First-principles data

According to DFT-r2SCAN, the (001) facet of SrPb2F6 (Immm, no. 71) (18.6 Å thick film) has a surface energy σ of 0.33 J/m².
According to DFT-PBEsol, W_Ta in Zr3TaSi2 (Fmm2, no. 42) (site fraction 1/6) has an electronic DOS in a window of about ±0.4 eV centered on the Fermi energy of 0.478 states/eV per atom.
According to r2SCAN+D3(BJ), a neutral F vacancy (site 1 of 3) in MgB2F8 (C2/m) (33-atom cell) has a total magnetization of the cell of 1 Bohr magnetons and a largest local magnetic moment (spin contribution) of 0.144 Bohr magnetons.
At the DFT-r2SCAN level, an atomically thin sheet of Na2TcI6 (R-3, no. 148) (thickness 1 layer) (remark: doubtful: it includes the strain energy of another functional's geometry) shows an E_f of -0.76 eV atom⁻¹.
According to DFT-HSE06, the (001) facet of TaW3Mo8 (Immm, no. 71) (14.2 Å thick film) has a computed energy gap of 0.00 eV.
According to DFT-PBEsol, the (001) surface of SrMg2Rh (Cmcm) (4.0 Å film) has a surface energy σ of 0.82 J/m².
According to DFT-PBEsol, the (001) facet of KNO2 (potassium nitrite) (P2_1/c, no. 14) (6.7 Å thick film) has a computed energy gap of 2.65 eV.
At the SCAN+rVV10 level, Sn substituting for Bi in CsNaTlBi (R3m) (1 in 8) (remark: doubtful: the moment doesn't fit the electron count, so bands are partly filled on this k-mesh) shows a computed largest spacing between adjacent energy levels near the Fermi level of 0.310 eV and a computed energy of the lowest unoccupied state relative to the highest occupied state of 0.000 eV.
According to DFT-PBEsol, ScIn2Ga4AlAs8 (Pm, no. 6) has a ΔE_mix vs. Pm In3Ga4AlAs8 and Pm Sc3Ga4AlAs8 of 2.889 meV per atom.
At the BEEF-vdW level, MgYAg (P-62m, no. 189) shows an electronic DOS in a window of about ±0.4 eV centered on the Fermi energy of 0.888 states/eV per atom.
At the DFT-r2SCAN level, the (110) facet of Heusler TiPd2Sn (Fm-3m, no. 225) (4.5 Å thick film) shows a surface energy σ of 1.29 J/m².
At the PET-MAD-S 1.6 (machine-learned potential) level, Sc3AsS (P21/m) shows a bulk modulus of 78 GPa.
According to DFT-r2SCAN, the (311) surface of L12 TaIr3 (Pm-3m) (3.5 Å film) has an electronic DOS in a window of about ±0.2 eV centered on the Fermi energy of 1.242 states/eV per atom.
At the PET-MAD-S 1.6 (machine-learned potential) level, K_Sr in SrRu2BGe2 (P4/mmm, no. 123) (site fraction 1/4) shows an energy of substitution of 1.77 eV.
According to DFT-HSE06, a neutral Mg vacancy in Mg2ScZn9 (C2/m) (36-atom cell) has an electronic DOS in a window of about ±0.4 eV centered on the Fermi energy of 0.286 states/eV per atom.
According to DFT-HSE06, the (100) facet of PdCrO4 (I4_1md, no. 109) (9.5 Å thick film) has a largest local magnetic moment (spin contribution) of 1.864 Bohr magnetons.
At the DFT-PBEsol level, Y8Si3Te3Se (R-3m, no. 166) shows an electronic DOS in a window of about ±0.4 eV centered on the Fermi energy of 0.418 states/eV per atom.
According to r2SCAN+D4, the (11-20) surface of CuInO3 (R3m) (8.5 Å film) (remark: doubtful: the cells may differ in a second way, such as a distortion that only some of them made, so their differences needn't come from the stated change) has an ionization potential of 6.01 eV.
According to DFT-PBEsol, a (11-20) film of LaAuAs (about 9 Å thick (on the ordered crystal's own axes), with Cu for the outermost Au) has a ⟨d_NN⟩ of 2.624 Å, a distance between the outermost atomic planes of 6.493 Å and a distance from a substituted site to the nearest host atom in the film of 2.338 Å.
According to DFT-HSE06, the (001) facet of Y2FeC2 (C2/m, no. 12) (16.9 Å thick film) has an electronic DOS in a window of about ±0.2 eV centered on the Fermi energy of 0.232 states/eV per atom, a spin polarization near the Fermi level of -17.05 % and a largest local magnetic moment (spin contribution) of 2.193 Bohr magnetons.
According to DFT-PBEsol, the (010) facet of Sc2RhGeSi (C2/m, no. 12) (8.0 Å thick film) has a work function of 4.13 eV.
According to LAK, antiperovskite La3InN has an atomic volume of 28.5 Å³ per atom. As measured, it has a volume of 26.96 Å³/atom (diffraction).
According to r2SCAN+D4, Va_Ga (q = 0) (site 2 of 3) in Sr2Au3Ga4Bi (P-4m2, no. 115) (30-atom supercell, elemental reference states) has a formation energy E_f of 1.29 eV.
At the DFT-r2SCAN level, O_N (site 3 of 3) in Ti2HfCN2 (P-3m1, no. 164) (site fraction 1/16) shows a unit cell dimension a of 3.101 Å, a cell parameter along the c axis of 15.10 Å, an average of the 6 shortest interatomic distances from the doping site of 2.308 Å and a volumetric strain based on volume per atom of 0.057 %.